Calculated properties

Compound & Symmetry & System & Method & Remark & Result & expt. \\
\hline
Sn2SSe3 & No. 12 & (100) biaxial strain, ε∥ = +2%, ε⊥ = 0 & PBE+D3(BJ) & - & average nearest-neighbor distance ⟨dNN⟩ 2.701 Å; smallest first-neighbour distance of selenium 2.738 Å; maximum distance from Se to its first-shell neighbors 2.761 Å & - \\
hcp Co & P63/mmc & - & PET-OMat-S (machine-learned potential) & - & B0 151 GPa & bulk modulus = 186 GPa (298 K) \\
W2S3Se & No. 8 & under 3 GPa pressure & GFN1-xTB (tight binding) & - & orientationally averaged effective hole mass (harmonic average) 0.530 m₀ & - \\
YAl3N4 & P3m1 & on the lattice of InAl3N4 & PBE & - & static k value 11 & - \\
zirconium trisulfide & No. 11 & -2% equibiaxial strain in (001) & rVV10 & without LO-TO splitting & top zone-centre optical mode 496 cm-1 & unstrained ZrS3 (monoclinic ZrS3 type, P21/m): highest zone-centre phonon = 527 cm⁻¹ (Raman spectroscopy) \\
wurtzite magnesium telluride & - & - & PBE & - & static k value 8 & static permittivity = 6.1 (β, wurtzite) \\
LiTi8O13 & R-3 & - & PBEsol & - & volume 11 Å3/atom & - \\
ScTe & Fm-3m & - & r²SCAN & - & volume 26 Å3/atom & ScTe (P63/mmc): volume = 24.71 Å³/atom (293 K, diffraction) \\
CaCuP & No. 194 & +1.5% uniaxial strain parallel to [0001] & rev-vdW-DF2 & - & DOS near EF (about ±0.2 eV) 0.175 states/eV per atom & - \\
VZrTiS6 & - & sheet & LDA & - & DOS near EF (about ±0.2 eV) 0.549 states/eV per atom; spin polarization near EF 83.36 %; largest atomic spin magnetic moment 0.839 Bohr magnetons & - \\
ZrTa3Si4 & No. 25 & - & WC & - & calculated energy band gap 0.0 eV & - \\
Co2MoGe3 & Pmc21 & - & PBE & - & largest atomic spin magnetic moment 0.410 Bohr magnetons & - \\
zinc-blende GeC & F-43m & -1% biaxial strain in the (001) plane & r²SCAN & - & volume 12 Å3/atom & - \\
La2LuAl3O9 & No. 65 & under 3 GPa pressure & LAK & - & orientationally averaged effective hole mass (harmonic average) 0.895 m₀ & - \\
Hf2TiCN2 & No. 44 & at the lattice parameters of Hf2ZrCN2 & PBE & - & DOS near EF (about ±0.2 eV) 0.351 states/eV per atom & - \\
zinc(II) oxide & - & - & revPBE+D3(BJ) & - & volume 12 Å3/atom & volume = 11.90 Å³/atom (298 K, diffraction) \\
Hf2SnPtS8 & No. 10 & -0.8% uniaxial strain parallel to [100] & revPBE & - & electron band mass 0.49 m₀ & - \\
BST50 & No. 99 & - & rSCAN & - & volume 12 Å3/atom & - \\
selenium monosulfide & No. 1 & P1 ordering, 33% unlike pairs & r2SCAN+D3(BJ) & doubtful: it includes the strain energy of another functional's geometry & formation energy from the elements 0.0 eV atom⁻¹ & - \\
calcium diazenide & No. 139 & - & PBEsol & - & lowest optical phonon frequency at Γ (imaginary shown as negative) 275.5 cm-1 & - \\
YSeH & No. 187 & -1.2% uniaxial strain parallel to [11-20] & GW (G0W0 from PBE) & - & calculated energy band gap 2.4 eV & - \\
Tl2CO & No. 156 & - & SevenNet-l3i5 (machine-learned potential) & - & B0 68 GPa & - \\
WC-type vanadium mononitride & No. 187 & under 9 GPa pressure & GFN1-xTB (tight binding) & - & enthalpy relative to the rock-salt phase 95.04 meV per atom & - \\
Ti3TaCo8 & No. 160 & - & PET-OMat-S (machine-learned potential) & - & lowest optical phonon frequency at Γ (imaginary shown as negative) 33.82 cm-1 & - \\
molybdenum(IV) sulfide & - & two-dimensional (2D) nanosheet & GLLB-SC & - & calculated Eg^dir 2.285 eV & - \\
TmCo9Sn4 & No. 140 & - & PBE & - & lattice parameter along the a axis 8.322 Å; lattice constant c 12.19 Å & - \\
half-Heusler yttrium palladium bismuthide & - & - & PBEsol & - & lowest optical phonon frequency at Γ (imaginary shown as negative) 130.7 cm-1 & - \\
wurtzite GaSb & P63mc & +2.4% biaxial strain in the (0001) plane & PBE & - & strain energy 10.20 meV per atom; half-trace of the in-plane stress tensor (compression negative) 2.165 GPa & - \\
CuFe3O2F6 & P21/c & - & PBE+U & - & lattice parameter along the a axis 5.589 Å; lattice parameter b 4.787 Å; lattice constant c 10.75 Å; β (conventional cell) 97.20 deg & - \\
AgCuAl2 & P2/m & +1.2% biaxial strain in the (001) plane & rev-vdW-DF2 & - & volume 15 Å3/atom & - \\
lutetium niobate & No. 115 & under 12 GPa pressure & PBEsol & - & volume 10 Å3/atom & - \\
CuSb2GaTe5 & No. 156 & (0001) biaxial strain, ε∥ = +3.6%, ε⊥ = 0 & PBE+D3(BJ) & - & DOS near EF (about ±0.2 eV) 0.338 states/eV per atom; half-trace of the in-plane stress tensor (compression negative) 3.422 GPa & - \\